Simulation summary

When WMoS₄ (space group P6̄m2) (+2% [112̄0] uniaxial strain, lateral dimensions fixed) is calculated with PBE+D3(BJ), the calculated band gap is 0.80 eV. Experiment gives unstrained WMoS4 (alloy, P63/mmc) a band gap of 1.4 eV (photoluminescence at ambient conditions).

When WMo3Se6Te2 (space group P3m1) is calculated with HSE06@PBE, the calculated band gap is 1.15 eV.

We ran HSE06@PBE on Mo₄S₅Se₃ (space group P3m1) and found that its calculated band gap is 0.78 eV.

We ran PW91 on AgAsO₂ (space group C2) (+1.5% [001] uniaxial strain, lateral dimensions fixed) and found that its calculated band gap is 2.26 eV.